Calculated properties

We ran GFN1-xTB (tight binding) on 2H-tungsten(IV) sulfide (biaxial ε_∥ = +1.5%, (0001) plane) and found that its volume per atom is 17.5 A^3/atom. Experiment gives unstrained WS2 (P63/mmc) a volume of 17.68 Å³/atom (diffraction).

When Ti6CN5 (C2/m) (+0.75% biaxial strain in the (100) plane) is calculated with r²SCAN, the maximum distance from N to its first-shell neighbors is 2.188 Å and the (100) out-of-plane strain is -0.439 %.

When Li2FeNiO4 (I-4m2) (biaxial ε_∥ = +0.8%, (110) plane) is calculated with SevenNet-0 (machine-learned potential), the volume per atom is 9.1 A^3/atom.

When lacunar spinel Mo4GaSe8 (biaxial ε_∥ = +0.8%, (001) plane) is calculated with LDA (remark: doubtful: the smearing may have much effect on the result), the magnetization M is 0.00 μB per atom.

When Ba3Sn2 (P43212) (under uniaxial strain of -1.5% in the [001] direction) is calculated with PBE+D3(BJ), the directionally averaged hole effective mass (harmonic mean) is 0.838 m_e.

We ran GGA-PBE on a 2D slab of gallium monoselenide (+3% in-plane uniaxial strain perpendicular to the shortest lattice vector, other dimensions fixed) and found that its lowest zone-centre optic mode frequency (negative when imaginary) is 53.49 cm-1.

We ran GGA-PBE on K5NaSe3 (P-62m) and found that its unit-cell parameter a is 9.012 Å, its c-axis lattice parameter is 4.825 Å, its ρ is 2.228 g/cc, its mean nearest-neighbour (NN) spacing is 3.098 Å, its minimum first-shell coordination distance d_min of Na is 2.748 Å and its maximum distance from Na to its first-shell neighbors is 2.748 Å.

When Y3Ni6Si2 (Im-3m) (under uniaxial strain of -1.2% in the [111] direction) is calculated with GGA-PBE (remark: doubtful: the average over energy may be far from the value at the Fermi level itself, and can even change the other way), the density of states N(E) averaged over approximately E_F ± 0.4 eV is 0.757 states/eV per atom.